B6N5P (space group No. 146), neutral boron antisite on the phosphorus site, 48-atom cell by HSE06@PBE → calculated widest band gap in the vicinity of the Fermi level 3.120 eV, calculated electronic gap between occupied and empty levels 1.338 eV, total spin moment per cell 2 μ_B, largest local magnetic moment (spin contribution) 0.188 μ_B
ordered LiCl0.75Br0.25 (space group No. 166), neutral chlorine antisite on the bromine site, 32-atom cell by r²SCAN0 → calculated widest band gap in the vicinity of the Fermi level 7.728 eV, calculated electronic gap between occupied and empty levels 7.728 eV
AuCdSn8 (space group No. 21) by MACE-MPA-0 (machine-learned potential) → mean atomic volume 27.1 A^3/atom
MgZn3Se4 (space group Pm-3m) by PBE (remark: doubtful: the cell and its end members may not have kept one structure) → E_mix (ref. MgSe and ZnSe, both Fm-3m) 8.868 meV per atom
AlN (space group R-3m), neutral N vacancy, under +0.8% of biaxial strain in the (111) plane, 32-atom cell, N-rich by PBEsol → E_f 6.46 eV
Al11NiTi4 (space group No. 99) by PBE → electronic density of states near the Fermi level (within about 0.4 eV) 0.529 states/eV per atom, spin polarization near the Fermi level -2.07 %, largest local magnetic moment (spin contribution) 0.285 μ_B
(100)-oriented ordered Ta0.5Nb0.5As0.5P0.5 surface (space group No. 44), 10.1 Å film by PBE → average nearest-neighbor distance ⟨dNN⟩ 2.509 Å, height difference between the highest and lowest nuclei in the film 8.805 Å, minimum nearest-neighbour distance 2.379 Å
(11-20)-oriented ordered Ta0.5Nb0.5C surface (space group No. 187), 9.3 Å film by PW91 (remark: doubtful: it includes the strain energy of another functional's geometry) → surface energy 3.31 J m⁻²
ZrSnSe4 (space group P2/m), Te substituting for Se (next to 2 Sn and 1 Zr), 1 in 16 by PBE+D3(BJ) → electronic density of states near the Fermi level (within about 0.4 eV) 0.268 states/eV per atom
ordered Hf0.5Ti0.5O2 (space group No. 109) by MACE-MPA-0+D3(BJ) (machine-learned potential) → mean atomic volume 11.5 A^3/atom
C2MoTa (space group No. 187) by PET-MAD-S 1.6 (machine-learned potential) → softest optical mode frequency at q = 0 (negative if unstable) 149.3 cm⁻¹
GePd4Pt2Si2 (space group No. 38) by PBE → Debye temperature ΘD from the average sound velocity 260.7 K
hafnium orthosilicate (HfSiO4) (space group No. 65), (010)-oriented surface, 6.6 Å film by PBEsol (remark: doubtful: it includes the strain energy of another functional's geometry) → surface energy 1.12 J m⁻²
ordered Sn0.25Si0.25Ge0.5O2 (space group No. 44) by HSE06@PBE → calculated band-gap energy 3.62 eV
(110)-oriented Heusler Fe2SnTi surface, 8.4 Å film by r2SCAN (remark: doubtful) → workfunction 4.38 eV
(10-10)-oriented wurtzite boron nitride surface, 8.8 Å film by PBEsol → surface energy 2.28 J m⁻²
Pd2As (space group P-62m), (10-10) surface, 5.8 Å film by PBEsol → electronic density of states near the Fermi level (within about 0.2 eV) 0.462 states/eV per atom
B33 ZrNi (space group Cmcm), (001) surface, 4.1 Å film by EAM (force field) → surface energy 2.06 J m⁻²
beta-molybdenum disilicide (space group No. 180), silicon-site indium, 1 in 18 by PBEsol → ΔE_sub 2.08 eV
Be2BrN2Y (space group No. 187), neutral yttrium vacancy, 24-atom cell by PBEsol (remark: doubtful) → electronic density of states near the Fermi level (within about 0.4 eV) 0.359 states/eV per atom
CuNi2Sn (space group No. 40) by RPBE → electronic density of states near the Fermi level (within about 0.2 eV) 0.631 states/eV per atom
(001)-oriented NaCl-type calcium selenide surface, 14.7 Å film by r2SCAN → electron affinity 2.36 eV [experiment: CaSe (Fm-3m): electron affinity 2.32 eV (temperature dependence of conductivity and thermionic emission)]
(0001)-oriented In3Ni2 surface (space group No. 164), 5.2 Å film by LDA → electronic density of states near the Fermi level (within about 0.2 eV) 0.581 states/eV per atom
MoSe4Ta (space group No. 8), two-dimensional (2D) nanosheet, 1 layer by LDA → electronic density of states near the Fermi level (within about 0.2 eV) 0.614 states/eV per atom
Hf2IrSi8Ti5 (space group No. 6), neutral titanium vacancy (site 1 of 5), 32-atom cell, from the pure elements by PBEsol → E_f 2.14 eV
CoCuSi2 (space group Pmc21), Pt substituting for Co, 25% Pt by LDA → electronic density of states near the Fermi level (within about 0.4 eV) 0.324 states/eV per atom
Co6Ge4Si2Zr (space group No. 187) by r²SCAN+rVV10 (remark: doubtful: it includes the strain energy of another functional's geometry) → E_form -0.32 eV/atom
ruthenium metal (Ru) (space group No. 63) by LDA → electronic density of states near the Fermi level (within about 0.4 eV) 0.802 states/eV per atom
YB4 (space group P4/mbm) by PET-OMat-S (machine-learned potential) → mean atomic volume 10.1 A^3/atom [experiment: volume 10.16 Å³/atom (diffraction)]
In2SeS (space group P-6m2) by PBE → calculated widest band gap in the vicinity of the Fermi level 0.548 eV, calculated electronic gap between occupied and empty levels 0.548 eV
Bi3GeScTe7 (space group No. 156), neutral bismuth vacancy (site 2 of 3), 36-atom cell by LDA (remark: doubtful: the moment doesn't fit the electron count, so bands are partly filled on this k-mesh) → total spin moment per cell 0.763 μ_B, largest local magnetic moment (spin contribution) 0.154 μ_B
HfZrO4 (space group P21), (100) surface, 15.1 Å film by PBE → ionisation energy 7.16 eV